Simulation summary

crystal	symmetry	case	theory	volume [Å³/atom]	measured
InGaPSb	P3m1	ε_biax = -2% in the (0001) plane	GGA-PBEsol	26.2	-
sphalerite ZnSe	-	+2.25% [110] uniaxial strain	GGA-PBEsol	22.5	unstrained ZnSe (F-43m): volume = 22.55 Å³/atom (diffraction)
BaSr₂S₃	P3̄m1	-	r2SCAN meta-GGA	29.4	-
Sr2AlO3H	I4mm	-1.5% biaxial strain in the (110) plane	r2SCAN meta-GGA	12.6	-